SrPb2O2I2 [C2/m], under biaxial strain of +1% in the (001) plane
functional: rVV10
theoretical VBM–CBM gap: 2.26 eV

LaZn3 [Pmmn]
functional: vdW-DF-C09
theoretical VBM–CBM gap: 0.00 eV

vacancy-ordered double perovskite Cs2TeCl6 [Fm-3m]
functional: HSE06
theoretical VBM–CBM gap: 3.55 eV
observed: optical gap 3.15 eV (powder, 300 K, UV-vis absorption)

La3YNi4 [Cm]
functional: LDA
theoretical VBM–CBM gap: 0.00 eV

HfCu [P4/nmm]
functional: HISS
theoretical VBM–CBM gap: 0.00 eV

Rb2PtSe2 [Immm], +3.6% biaxial strain in the (100) plane
functional: HSE06
theoretical VBM–CBM gap: 1.98 eV

Li2ScTlS2Se2 [P1], -1.5% [010] uniaxial strain
functional: evGW0@r2SCAN
theoretical VBM–CBM gap: 3.29 eV

AcInF6 [R-3m], 8 GPa
functional: r2SCAN0
theoretical VBM–CBM gap: 8.96 eV

ordered Hf1.5Zr0.5OS [P3m1]
functional: HISS
theoretical VBM–CBM gap: 0.00 eV

ordered Na2LiP0.5Sb0.5 [Amm2]
functional: r2SCAN+SOC
theoretical VBM–CBM gap: 1.16 eV

BaAsF [Cmcm], under biaxial strain of -2% in the (001) plane
functional: r2SCAN
theoretical VBM–CBM gap: 0.00 eV

RbSc2Cl7 [Cmmm], +3% biaxial strain in the (001) plane, other dimensions held
functional: GW (G0W0@HSE06)
theoretical VBM–CBM gap: 5.50 eV

HfAlC2 [P4/mmm], -2.4% uniaxial strain along [001]
functional: HSE06
theoretical VBM–CBM gap: 0.00 eV

tetradymite-type Sb2SeTe2, 4 GPa
functional: LDA
theoretical VBM–CBM gap: 0.00 eV
observed: Sb2SeTe2 (R-3m) at ambient pressure: band gap 0.34 eV (296 K, optical transmission)

Y2S2Se [Immm], same cell size and shape as Sc2S2Se
functional: MS2
theoretical VBM–CBM gap: 1.44 eV

BaPbO3 [R-3]
functional: HSE06
theoretical VBM–CBM gap: 2.84 eV

SnGeSSe [R3m], +4.5% biaxial strain in the (0001) plane, other dimensions held
functional: HSE06
theoretical VBM–CBM gap: 0.93 eV

zircon-type LuVO4
functional: HSE06
theoretical VBM–CBM gap: 4.59 eV
observed: band gap 3.76 eV (optical absorption)

Hf3S2Se3Te [Cm]
functional: r2SCAN0
theoretical VBM–CBM gap: 1.49 eV

Cu2ZrP2 [P-3m1], +4.5% axial strain along [0001] at fixed cross-section
functional: HSE06
theoretical VBM–CBM gap: 0.00 eV

ordered Cs0.5K0.5ZnP [P-3m1]
functional: evGW@r2SCAN
theoretical VBM–CBM gap: 1.66 eV

TlGa3Al2N6 [P3m1]
functional: HLE17
theoretical VBM–CBM gap: 0.35 eV

CaZrO3 [Cmcm]
functional: HISS+SOC
theoretical VBM–CBM gap: 5.47 eV

ordered Cs1.5K0.5AuAs0.5P0.5 [Pm], (001)-plane biaxial strain: +2%, cell clamped out of plane
functional: HSE06
theoretical VBM–CBM gap: 1.48 eV